Sr3Sn5 (Cmcm): calculated and measured properties

Volume. Calculations give 32.11 Å³/atom with DFT-PBE, 32.27 Å³/atom with SevenNet-0 (machine-learned potential), 31.77 Å³/atom with DFT-r2SCAN, 31.7 Å³/atom with DFT-HSE06, 30.29 Å³/atom with DFT-PBEsol, 31.64 Å³/atom with HISS and 32.85 Å³/atom with BEEF-vdW. In the lab it is 30.90 Å³/atom (diffraction).